Crystal; Space group; Case; Functional; Result; observed
H4 Li2 Pt1; #139; -; HSE06; calculated direct band gap 3.318 eV; -
Ga1 N3 Sc2; #139; -; M11; calculated direct band gap 7.005 eV; -
ordered MgSe₀.₅Te₀.₅; #156; -; HSE06; calculated direct band gap 2.627 eV; -
Ba2 O2 Te1; #12; -; r2SCAN+D3(BJ)-ATM; calculated direct band gap 1.885 eV; -
BaPb2F6; Immm; at 2.5 GPa; r2SCAN0; calculated direct band gap 7.289 eV; -
As1 B2 Sb1; #115; uniaxial strain ε = -0.75% along [001]; r2SCAN; calculated direct band gap 0.976 eV; -
beta-silicon nitride; -; -; SG4; calculated direct band gap 4.399 eV; Si3N4 (Fd-3m): band gap = 4.85 eV (powder, soft X-ray emission and absorption)
Ba2 La1 Nb1 O6; #148; -; HSE06; calculated direct band gap 4.711 eV; -
Hf3 O8 Sn1; #121; -; LDA; calculated direct band gap 3.768 eV; -
Ga2 Na2 O2 S1 Se1; #6; (001) in-plane biaxial strain of +2%; HISS; calculated direct band gap 4.102 eV; -
MgCd2O3; P-3m1; +1.5% biaxial strain in the (0001) plane; HSE06; calculated direct band gap 2.032 eV; -
La2 Mn2 O3 Te2; #71; -; M06-2X; "calculated direct band gap 5.192 eV; largest atomic spin magnetic moment 4.561 μ_B"; -
VF5; Cc; at 1 GPa; DD-r2SCANH; calculated direct band gap 8.156 eV; -
COS; R3m; at 3 GPa; LDA; calculated direct band gap 4.032 eV; -
InAl3P3As; Pm; on the lattice of GaAl3P3As; LDA; calculated direct band gap 1.535 eV; -
Ge1 Li1 Rh1 Zr1; #216; -; HSE06; calculated direct band gap 2.595 eV; -
ordered Ba₀.₂₅Sr₀.₇₅ClF; #107; -; DD-r2SCANH; calculated direct band gap 7.599 eV; -
Ba3 O9 Sr1 Ta2; #164; -; vdW-DF-cx; calculated direct band gap 3.454 eV; -
chalcopyrite ZnGeP2; I-42d; -; PBE0; calculated direct band gap 2.706 eV; smallest direct gap = 2.34 eV (chalcopyrite, 298 K, at Gamma)
Ga1 N2 Y1; #122; -; HSE06; calculated direct band gap 3.611 eV; -
Pb1 S1 Se2 Te1 Zn3; #8; keeping the CdZn₃Se₂STe lattice; HSE06; calculated direct band gap 1.912 eV; -
Cd4 Mg3 S5 Se2; #160; keeping the Mg₃Zn₄S₅Se₂ lattice; LDA; calculated direct band gap 1.622 eV; -
ordered BiOCl₀.₅Br₀.₅; #99; -; LDA; calculated direct band gap 2.515 eV; -
Al1 Mg1 N3 Si1; #4; -; HSE06; calculated direct band gap 5.821 eV; -
α-Bi2SeO5; Aem2; +4.5% biaxial strain in the (001) plane, other dimensions held; LDA; calculated direct band gap 2.833 eV; -
Hf2 O8 Pb1 Si1; #35; -; DD-r2SCANH; calculated direct band gap 3.687 eV; -
Ag1 Cl3 Pb1; #6; -; PBEsol; calculated direct band gap 2.786 eV; -
Cd2 Hg2 Pb1 Se5; #119; -; PBEsol; calculated direct band gap 0.223 eV; -
Ca1 Na1 S2 Tl1; #12; -; evGW0@PBEsol; calculated direct band gap 3.288 eV; -
beta-V2O5; P21/m; -; LDA; calculated direct band gap 1.608 eV; V2O5 (Pmmn): smallest direct gap = 2.3 eV (powder, diffuse reflectance)
Cu1 Ge1 In1 S4; #82; (100) biaxial strain, ε∥ = +3%, ε⊥ = 0; DD-RSH-CAM; calculated direct band gap 2.767 eV; -
As1 Cd1 Cs1; #129; -; HSE06; calculated direct band gap 0.905 eV; -